Crystal & Symmetry & Case & Method & Remark & Result & measured \\
\hline
tetragonal LiBiZr2O6 & No. 123 & - & mBJ & doubtful & hole conductivity effective mass (directional harmonic mean) 1.984 m₀ & - \\
BiTaC2 & P3m1 & - & PET-MAD-S 1.6 (machine-learned potential) & - & average volume per atom 18 Å^3/atom & - \\
SnSi3CGe3 & Cm & - & PBEsol+D3(BJ) & doubtful: the gap is so narrow that the bands may be crossed or inverted & calculated lowest direct bandgap 0.227 eV & - \\
tetragonal ordered AlP0.75As0.25 & No. 121 & +1% (001) biaxial strain & HSE06@PBE & - & calculated electronic band gap 2.1 eV & - \\
tetragonal MgZr2As3Cl & No. 123 & - & LDA (VWN) & - & average DOS within approximately ±0.2 eV of the Fermi level 0.309 states/eV per atom & - \\
monoclinic SnSSe & No. 8 & - & PET-OMat-S+D3(BJ) (machine-learned potential) & - & average volume per atom 24 Å^3/atom & - \\
Li16Nb2N8O & R-3 & -0.75% biaxial strain in the (11-20) plane & DFT-PBE & - & cell length a 5.950 Å; c 25.26 Å; volumetric mass density 2.717 g/cc; mean NN distance 2.005 Å; shortest bond length from O to its first coordination sphere 1.958 Å; first-shell O bond distance (max.) 2.047 Å & unstrained Li16Nb2N8O (R-3): a = 5.984 Å (single crystal, single-crystal diffraction) \\
tetragonal Bi2ScAlO6 & No. 123 & under 6 GPa pressure & DFT-PBEsol & - & m_e* 0.16 m₀ & - \\